DFT results

According to DFT-PBEsol, orthorhombic Co5 Fe6 Ni1 (space group Cmmm) (+0.5% (001) biaxial strain) has a volume of 11.0 Å³/atom. According to SevenNet-l3i5 (machine-learned potential), monoclinic N6 Ti5 Zr1 (space group C2/m) (-2% (001) biaxial strain) has a volume of 9.8 Å³/atom. At the LDA+SOC level, trigonal Hf1 S2 Se2 Zr1 (space group P3m1) (+1.2% (0001) biaxial strain) shows a volume of 22.6 Å³/atom. At the DFT-PBE level, orthorhombic Al2 In1 P3 (space group Pmm2) shows a volume of 22.5 Å³/atom. At the PET-MAD-S 1.6 (machine-learned potential) level, ZrSi2N4 (space group Pm) shows a volume of 12.2 Å³/atom. At the PET-OMat-S (machine-learned potential) level, Fe2Rh3In (space group P-3m1) (-0.5% biaxial strain in the (11-20) plane) shows a volume of 14.7 Å³/atom. According to SevenNet-0 (machine-learned potential), tetragonal O3 Pb1 Ru1 (space group I4/mcm) has a volume of 12.7 Å³/atom. According to SCAN, Sr2ZrTiO6 (space group P4mm) has a volume of 13.2 Å³/atom. According to r2SCAN+SOC, ThRh2 (space group P63/mmc) has a volume of 18.9 Å³/atom. When it is measured, the volume is 18.09 Å³/atom (diffraction). At the DFT-r2SCAN level, orthorhombic Au3 Cu1 Ni2 Sn2 (space group Amm2) shows a volume of 16.8 Å³/atom. According to PET-OMat-S+D3(BJ) (machine-learned potential), trigonal As4 Ba1 Cd4 Sr1 (space group P-3m1) (external pressure of 1 GPa) has a volume of 25.7 Å³/atom. At the SevenNet-l3i5 (machine-learned potential) level, Ge2ZrHfO6 (space group Pmm2) shows a volume of 14.4 Å³/atom. At the DFT-r2SCAN level, monoclinic ordered Hf0.5Ti0.5O2 (space group Pc) shows a volume of 10.8 Å³/atom. According to DFT-PBEsol, rhombohedral Ge1 Li2 Mo1 O6 (space group R-3) (external pressure of 2 GPa) has a volume of 9.4 Å³/atom. According to SevenNet-l3i5 (machine-learned potential), cubic In1 O6 Pb2 Re1 (space group Fm-3m) has a volume of 14.0 Å³/atom. According to SevenNet-l3i5+D3(BJ) (machine-learned potential), trigonal S1 Se2 Te1 W2 (space group P3m1) (ordering with P3m1 symmetry, 22% of pairs unlike) has a volume of 20.3 Å³/atom.